Calculated properties

PBE run on trigonal K₂Ge₂CS (space group P3m1) finished: crystal density = 3.432 g/cm³, average distance from each atom to its closest neighbor = 2.555 Å, length of lattice vector a = 3.488 Å, c = 12.28 Å, average of the 3 shortest interatomic distances from the Ge site = 2.297 Å
PBE run on Si3C5 (space group P-43m), -2.25% biaxial strain in the (001) plane finished: crystal density = 3.338 g/cm³, average distance from each atom to its closest neighbor = 1.725 Å, minimum distance from C to its nearest neighbors = 1.646 Å, maximum distance from C to its first-shell neighbors = 1.860 Å, ε_zz (z normal to the (001) plane) = 1.266 %
PBEsol run on tetragonal sodium bismuth hafnium oxide NaBiHf₂O₆ (space group I4̄2m) finished: crystal density = 8.758 g/cm³, average distance from each atom to its closest neighbor = 2.152 Å, length of lattice vector a = 5.618 Å, c = 8.230 Å, average of the 4 shortest interatomic distances from the Bi site = 2.391 Å
PBEsol run on KLaScTaO6 (space group P4mm) finished: crystal density = 6.331 g/cm³, average distance from each atom to its closest neighbor = 2.127 Å, length of lattice vector a = 4.000 Å, c = 8.196 Å, average of the 6 shortest interatomic distances from the Sc site = 2.078 Å
PBEsol run on K2AuMnF6 (space group Fm-3m) finished: crystal density = 4.680 g/cm³, average distance from each atom to its closest neighbor = 2.195 Å, length of lattice vector a = 8.574 Å, average of the 6 shortest interatomic distances from the Au site = 2.357 Å
PBE run on tetragonal SiZrO₄ (space group I4̄m2) finished: crystal density = 4.340 g/cm³, average distance from each atom to its closest neighbor = 1.845 Å, length of lattice vector a = 3.753 Å, c = 9.958 Å, average of the 6 shortest interatomic distances from the Si site = 1.850 Å [expt.: SiZrO4 (zircon, I41/amd): density 4.56 g/cm³]
PBE run on triclinic ZrTi₂SiO₈ (space group P1̄) finished: crystal density = 4.494 g/cm³, average distance from each atom to its closest neighbor = 1.880 Å, length of lattice vector a = 4.627 Å, lattice parameter b = 5.459 Å, c = 5.471 Å, average of the 6 shortest interatomic distances from the Si site = 1.836 Å
PBE run on chalcopyrite BeSiAs₂ (space group I4̄2d) finished: crystal density = 4.009 g/cm³, average distance from each atom to its closest neighbor = 2.296 Å, length of lattice vector a = 5.371 Å, c = 10.73 Å, average of the 4 shortest interatomic distances from the Be site = 2.266 Å
PBEsol run on Lu2MnS4 (space group Fd-3m), +1% uniaxial strain along [110] finished: crystal density = 5.687 g/cm³, average distance from each atom to its closest neighbor = 2.469 Å, minimum distance from S to its nearest neighbors = 2.396 Å, maximum distance from S to its first-shell neighbors = 2.654 Å, mean lateral strain ε_lat = -0.335 % [expt.: unstrained Lu2MnS4 (spinel, Fd-3m): density 5.44 g/cm³]
rev-vdW-DF2 run on trigonal manganese chloride MnCl₂ (space group P3̄m1) (remark: not the ground state) finished: crystal density = 3.119 g/cm³, average distance from each atom to its closest neighbor = 2.530 Å, length of lattice vector a = 3.660 Å, c = 5.773 Å, minimum Mn–neighbor distance d_min = 2.530 Å [expt.: MnCl2 (R-3m): density 2.98 g/cm³ (given as specific gravity)]
PBE run on tetragonal AuIn₄ intermetallic (space group I4/mmm) finished: crystal density = 8.668 g/cm³, average distance from each atom to its closest neighbor = 3.158 Å, length of lattice vector a = 3.449 Å, c = 21.13 Å, average of the 8 shortest interatomic distances from the Au site = 3.008 Å
PBE run on tetragonal barium lead niobium oxide BaPbNb₂O₆ (space group P4/mmm) finished: crystal density = 7.532 g/cm³, average distance from each atom to its closest neighbor = 2.220 Å, length of lattice vector a = 5.804 Å, c = 4.099 Å, average of the 12 shortest interatomic distances from the Pb site = 2.897 Å
PBE run on monoclinic copper lead oxide Cu₂PbO₂ (space group C2/c) (remark: doubtful) finished: crystal density = 7.810 g/cm³, c = 6.094 Å [expt.: a = 8.223, b = 8.289, c = 6.015 Å (diffraction, on the paper's own axes)]
PBE+D3(BJ) run on monoclinic indium sulfide InS (space group C2/m) finished: crystal density = 5.306 g/cm³, average distance from each atom to its closest neighbor = 2.553 Å, length of lattice vector a = 11.69 Å, lattice parameter b = 3.973 Å, c = 4.239 Å, β angle of the conventional unit cell = 110.9 degrees [expt.: InS (orthorhombic, Pnnm): density 5.2 g/cm³ (298 K)]
PBEsol run on trigonal ordered HgS₀.₈₇₅Se₀.₁₂₅ (space group P3m1) finished: crystal density = 7.606 g/cm³, average distance from each atom to its closest neighbor = 2.557 Å, length of lattice vector a = 4.190 Å, c = 27.40 Å, average of the 4 shortest interatomic distances from the Hg site = 2.567 Å
PBEsol run on rhombohedral Zn₂HfSiO₆ (space group R3) finished: crystal density = 7.122 g/cm³, average distance from each atom to its closest neighbor = 1.873 Å, length of lattice vector a = 5.084 Å, c = 13.54 Å, average of the 6 shortest interatomic distances from the Hf site = 2.074 Å
PBEsol run on trigonal aluminum indium nitride Al₂InN₃ (space group P3̄m1) finished: crystal density = 6.011 g/cm³, average distance from each atom to its closest neighbor = 2.096 Å, length of lattice vector a = 3.003 Å, c = 7.454 Å, average of the 6 shortest interatomic distances from the Al site = 2.071 Å
PBE+D3(BJ) run on hexagonal ReSSe (space group P6₃mc) finished: crystal density = 9.213 g/cm³, average distance from each atom to its closest neighbor = 2.438 Å, length of lattice vector a = 3.131 Å, c = 12.62 Å, average of the 6 shortest interatomic distances from the Re site = 2.474 Å
PBE run on GaAlS3 (space group R32) finished: crystal density = 3.534 g/cm³, average distance from each atom to its closest neighbor = 2.406 Å, length of lattice vector a = 6.144 Å, c = 16.63 Å, average of the 4 shortest interatomic distances from the S site = 2.459 Å
r²SCAN run on monoclinic ordered Sn₀.₈₇₅Ge₀.₁₂₅ (space group Cm) finished: crystal density = 5.572 g/cm³, average distance from each atom to its closest neighbor = 2.754 Å, length of lattice vector a = 16.94 Å, lattice parameter b = 4.554 Å, c = 7.885 Å, β angle of the conventional unit cell = 117.7 degrees
PBEsol run on monoclinic gallium tin oxide Ga₄SnO₈ (space group C2/m) finished: crystal density = 5.763 g/cm³, average distance from each atom to its closest neighbor = 1.892 Å, length of lattice vector a = 12.16 Å, lattice parameter b = 3.104 Å, c = 9.607 Å, β angle of the conventional unit cell = 123.3 degrees
PBE run on monoclinic Ca₂ZrTeO₆ (space group C2/m) finished: crystal density = 4.715 g/cm³, average distance from each atom to its closest neighbor = 2.161 Å, length of lattice vector a = 10.01 Å, lattice parameter b = 5.869 Å, c = 5.763 Å, β angle of the conventional unit cell = 124.7 degrees
PBEsol run on hexagonal bismuth phosphide BiP (space group P6₃mc) finished: crystal density = 6.547 g/cm³, average distance from each atom to its closest neighbor = 2.712 Å, length of lattice vector a = 4.847 Å, c = 5.984 Å, minimum Bi–neighbor distance d_min = 2.712 Å
PBEsol run on hexagonal ZrP finished: crystal density = 5.597 g/cm³, average distance from each atom to its closest neighbor = 2.595 Å, length of lattice vector a = 3.663 Å, c = 12.48 Å, average of the 6 shortest interatomic distances from the Zr site = 2.630 Å [expt.: density 5.57 g/cm³ (β, X-ray), a = 3.684, c = 12.554 Å (β, TiP type, hexagonal)]